First-principles data

Na4ScNp3N8 (C2/m) by DFT-r2SCAN → Drude plasma frequency 0.52 eV, r.m.s. Fermi speed 2.37 ×10⁵ m/s, ρ0λ product 477 ×10⁻¹⁶ Ω m², minimum plasma frequency 0.06 eV, plasma frequency along the direction where it is highest 0.88 eV, ρ × λ (best axis) 175 ×10⁻¹⁶ Ω m²
Zr-Ni compound ZrNi (Pnma) by DFT-r2SCAN → E_f -0.45 eV atom⁻¹; vs experiment: ZrNi (Cmcm): formation enthalpy -97.1 kJ/mol (powder, calorimetry)
BiInO3 (bismuth indium oxide) (R-3) by DFT-r2SCAN → electric field gradient Vzz at Bi -14.9 ×10²¹ V/m², Bi quadrupolar asymmetry parameter ηQ 0.00, Bi NQCC (absolute value) 152 MHz, Bi NQR frequency ν_NQR (highest line) 25.4 MHz, electric field gradient Vzz at In 2.76 ×10²¹ V/m², In quadrupolar asymmetry parameter ηQ 0.00
MoO(PO4) (Cc) by r2SCAN+U → incompressibility 65 GPa